| formula | symmetry | system | experimental value | theory | average volume per atom [Å³ per atom] |
|---|---|---|---|---|---|
| ScTaO4 | P21/c | - | - | SevenNet-0+D3(BJ) (machine-learned potential) | 12 |
| InBiO4 | C2/c | - | - | DFT-r2SCAN | 13 |
| beta-AuSe | C2/m | +0.5% uniaxial strain along [001] | unstrained AuSe (C2/m): volume = 23.02 Å³/atom (diffraction) | rVV10 | 24 |
| AgGa3As2Se2 | P-4m2 | - | - | optB88-vdW | 25 |
| Ta5Rh | P4/mmm | - | - | HSE12 | 17 |
| Li2PdGa | F-43m | - | - | DFT (LDA) | 13 |
| MgO | I4/m | - | MgO (Fm-3m): volume = 9.35 Å³/atom (300 K, diffraction) | MS1 | 14 |
| Ca2LaNbO6 | I4/m | - | - | DFT-PBEsol | 14 |
| ZrZnAl2 | P4/mmm | - | - | DFT-HSE06 | 17 |
| NaAuH2 | R-3m | - | - | PET-MAD-S 1.6 (machine-learned potential) | 14 |
| Ta5Pt | C2/m | +0.75% biaxial strain in the (100) plane | - | DFT-HSE06 | 18 |
| SiSn | P-6m2 | +0.8% biaxial strain in the (0001) plane | - | MACE-MPA-0 (machine-learned potential) | 28 |
| tetragonal perovskite SrHfO3 | - | +1% biaxial strain in the (001) plane | - | DFT-PBEsol | 14 |
| ZrCu2Ga | Fm-3m | -0.75% uniaxial strain along [111] | - | DFT-HSE06 | 15 |
| LiScAuAl | F-43m | - | - | DFT-PBEsol | 16 |
| BaPdSi3 | Fmm2 | - | - | DFT-r2SCAN | 20 |
| K3NaTe2 | P-4m2 | - | - | DFT-PBEsol | 41 |
| LaBr2 | R3m | +2.4% biaxial strain in the (0001) plane | unstrained LaBr2 (P63/mmc): volume = 33.71 Å³/atom (diffraction) | HSE06+D3(BJ) | 33 |
| Sc3AuIn2Al3 | P-62m | - | - | DFT-PBEsol | 19 |
| Pb2Sn2HgTe5 | Cm | - | - | DFT (LDA) | 31 |
| Cs3Rb2AuSb2 | R-3m | - | - | SevenNet-0+D3(BJ) (machine-learned potential) | 42 |
| SrZn3Ag2 | P6/mmm | - | - | AM05 | 19 |
| BaCaBiH | P-6m2 | - | - | AM05 | 29 |
| YAl2ScO6 | P1 | - | - | SevenNet-0 (machine-learned potential) | 11 |